Calculated properties

Calculations on tetragonal CuLaOS (P4/nmm) with r2SCAN yield a theoretical minimum direct band gap of 2.239 eV. Measurements on it find a band gap of 3.1 eV (ZrCuSiAs type, direct).
Calculations on BaSrFeH6 (F-43m) with HSE06 yield a theoretical minimum direct band gap of 3.249 eV.
Calculations on PbSi2C3 (P3m1) with LDA yield a theoretical minimum direct band gap of 1.242 eV.
With HSE06, we obtain for hexagonal AlScLu2O6 (P-6m2) a theoretical minimum direct band gap of 4.851 eV.
With PBE0@PBE, we obtain for monoclinic AlB5N4P2 (Cm) (pressure: 4 GPa) a theoretical minimum direct band gap of 3.013 eV.
Calculations on a sheet of BSb with HSE06@PBE yield a theoretical minimum direct band gap of 0.553 eV.
Calculations on rhombohedral ScSbSe2Te (R3m) with HSE06 yield a theoretical minimum direct band gap of 0.754 eV.
With GW (G0W0@PBE), we obtain for cubic SrTiO3 (Pm-3m) (on the lattice of BaTiO3) a theoretical minimum direct band gap of 3.480 eV. As measured, unstrained SrTiO3 (cubic perovskite, Pm-3m) has a smallest direct gap of 3.75 eV.
With LDA, we obtain for orthorhombic MoO3 (+2% uniaxial deformation along [100], cell otherwise fixed) a theoretical minimum direct band gap of 2.172 eV. Experimentally, MoO3 (orthorhombic alpha-MoO3, Pnma) has a smallest direct gap of 3.2 eV (nanostructure, diffuse reflectance spectroscopy).
Calculations on rhombohedral Ta2LiKO6 (R32) (pressure: 1.5 GPa) with HSE06@PBE yield a theoretical minimum direct band gap of 4.438 eV.
With HSE06@PBE, we obtain for rhombohedral ordered In1.5Ga0.5S3 (R3) (+1.5% uniaxial deformation along [11-20], cell otherwise fixed) (remark: doubtful: the step to a band edge, which was taken from another method's bands, may not hold here) a theoretical minimum direct band gap of 1.069 eV.
Calculations on tetragonal HfO2 with GW (G0W0@PBE) yield a theoretical minimum direct band gap of 6.421 eV. In the lab, HfO2 (monoclinic, P21/c) shows a smallest direct gap of 5.61 eV (powder, 300 K, diffuse reflectance).
With WC, we obtain for TiSiC2 (R3m) (+2% biaxial strain in the (0001) plane, other dimensions held) a theoretical minimum direct band gap of 1.390 eV.
Calculations on CaMgFeH6 (F-43m) with PBE yield a theoretical minimum direct band gap of 1.619 eV.
With PBE0, we obtain for orthorhombic AuK5O2I2 (Pbam) a theoretical minimum direct band gap of 4.213 eV.
Calculations on Ruddlesden-Popper Sr2TiO4 (I4/mmm) (-0.75% biaxial strain in the (100) plane) with B3LYP yield a theoretical minimum direct band gap of 3.971 eV.